Task: estimate the r²SCAN result for the (11-21) surface of ScAlSi (scandium aluminum silicide) [P-62m].
Answer: surface energy 1.2 J/m²

Q: What does r²SCAN give for the (103) surface of Mg2CdZnSe4 [I-42m]?
A: The surface energy is 0.6 J/m².

Q: What does HSE06 give for CuHg2AlTe4 [I-4]?
A: The theoretical minimum direct energy gap is 1.02 eV.

Task: estimate the G0W0 from r2SCAN result for Zr₂Si (zirconium silicide) [I4/mcm].
Answer: τ_e at 2 eV (G₀W₀) 7.6 fs, mean free path for inelastic scattering of 2 eV electrons at the G0W0 level 3.1 nm, mean free path for inelastic scattering of 5 eV electrons at the G0W0 level 0.5 nm, G0W0 quasiparticle lifetime of holes 2 eV below the Fermi level 4.1 fs and hole IMFP at 2 eV (G0W0) 1.4 nm

Q: What does r²SCAN give for intermetallic NdMgCu₄ [F-43m]?
A: The theoretical density is 7.31 g/cm3, the energy above the convex hull of competing phases is 0 meV per atom and the DOS at the Fermi level is 0.44 per eV per atom.

Q: What does Meep, on r2SCAN give for HfFeGe [P-62m]?
A: The ER of the wire-grid polarizer (WGP) at 365 nm is 29.5 dB and the wire-grid polarizer transmittance at 365 nm is 65 %.

Q: What does Boltzmann equation in r2SCAN give for Y2Sc2Ga2O [I4/mmm] (remark: without scattering by electrons; metallic, and in good metals electrons carry most of the heat; the lattice part leaves out scattering by electrons, so may be too high)?
A: The κ_ph anisotropy ratio (max/min, 300 K, r2SCAN-BTE) is 2.76, the lattice thermal conductivity along the least conductive direction at 300 K (BTE, r2SCAN) is 3.91 W/(m K) and the κ_l,avg at T = 300 K (r²SCAN) is 8.5 W/(m K).

Q: What does the bands' velocities (r2SCAN, with PBEsol's spin-orbit correction) give for Hf4C3N [R-3m]?
A: The ħω_p (r2SCAN, incl. any SOC correction) is 4.67 eV.

Task: estimate the r²SCAN result for Sc₅GaS₄ (scandium gallium sulfide) [I4/m].
Answer: incompressibility 95 GPa

Q: What does HSE06 give for β-GaS?
A: The theoretical minimum direct energy gap is 2.73 eV.
Experimentally, GaS (P63/mmc) has a smallest direct gap of 2.92 eV (modulated reflectance at room temperature).

Task: estimate the r2SCAN+U result for CaV₅O₇ (calcium vanadium oxide) [P2₁].
Answer: incompressibility 181 GPa

Q: What does Boltzmann equation in PET-MAD, on a structure that the potential relaxed and DFT didn't give for HgCu₂SiSe₃S [Cm] (temperature: 300)?
A: The fractional contribution of the wave-like channel to κ_ph at T = 300 K from the BTE using a machine-learning potential (MLP) is 8.94 %, the fractional four-phonon scattering rate Γ_4/Γ_tot of heat-carrying phonons at 300 K from the Boltzmann transport equation (BTE) using an ML interatomic potential is 23.0 %, the thermal-conductivity-weighted median phonon mean free path at 300 K from the BTE with a machine-learning interatomic potential is 31.4 nm, the κ_L along a at 300 K (MLIP, BTE) is 1.19 W/(m K), the bb component of the lattice thermal conductivity tensor at 300 K (BTE with MLIP force constants) is 1.21 W/(m K) and the κ_L along c at 300 K (MLIP-BTE) is 1.14 W/(m K).